When ordered CI6.5Cl2.5 [#1] is calculated with r²SCAN+D4, the mass density is 3.81 g/cc and the energy relative to competing phases is 107 meV/atom.
We ran hybrid DFT (HSE06) on Yb2Zr3O8 [#12] and found that its calculated Eg (direct) is 1.21 eV.
When Fe2Co5Ir [#139] is calculated with DFT (r2SCAN), the V/N is 12 Å3/atom.
When RbLa2CuS6 [#15] is calculated with r²SCAN+rVV10, the formation energy from the elements is -1.6 eV atom⁻¹.
When NiZrS2 [#156] is calculated with hybrid DFT (HSE06), the calculated Eg (direct) is 1.02 eV.
We ran DFT (HSE06) on NiMnI4 [#166] and found that its HSE06 generalized Kohn–Sham gap underlying the G₀W₀ calculation is 2.20 eV.
We ran G0W0 with the Bethe-Salpeter equation (from r²SCAN) on ordered K0.5Li1.5S [#129] and found that its calculated optical band gap (G0W0-BSE) is 5.13 eV, its lowest direct exciton energy (G0W0+BSE) is 5.16 eV and its calculated binding energy of the exciton associated with the optical gap is 0.52 eV.
When ordered Rh2BiSb0.5As0.5 [#6] is calculated with DFT (r2SCAN), the incompressibility is 126 GPa.
Experimentally, TeI (C2/m) has a density of 5.56 g/cm³ (β, single crystal). When beta-tellurium(I) iodide is calculated with r²SCAN+rVV10, the mass density is 5.34 g/cc, the energy relative to competing phases is 42 meV/atom and the cohesion energy is 2.03 eV atom⁻¹.
When RbLu2ScO5 [#12] is calculated with G0W0 with spin-orbit coupling, the calculated energy band gap is 5.4 eV.
When ordered Hf1.5Ti0.5Ge [#131] is calculated with DFT (r2SCAN), the mass density is 10.88 g/cc, the energy relative to competing phases is 56 meV/atom, the cohesion energy is 5.97 eV atom⁻¹ and the total density of states (TDOS) at EF is 0.43 per eV per atom.
Experiment gives NiMn2O4 (Fd-3m) a volume of 10.77 Å³/atom (diffraction). When inverse spinel nickel manganite [#91] is calculated with hybrid DFT (HSE06), the V/N is 10 Å3/atom.
When Sr2CuTaO6 [R-3] is calculated with DFT (PBE), the formation energy from the elements is -2.3 eV atom⁻¹.
When KBeNbO4 [#173] is calculated with r²SCANh, the calculated Eg (direct) is 5.95 eV, the mass density is 3.15 g/cc and the energy relative to competing phases is 102 meV/atom.
We ran DFT (r2SCAN) on LiMoO2 [#11] and found that its net magnetization is 0.0 μ_B/atom.
We ran DFT (r2SCAN) on Hg2HfF8 [#121] and found that its calculated energy band gap is 3.0 eV.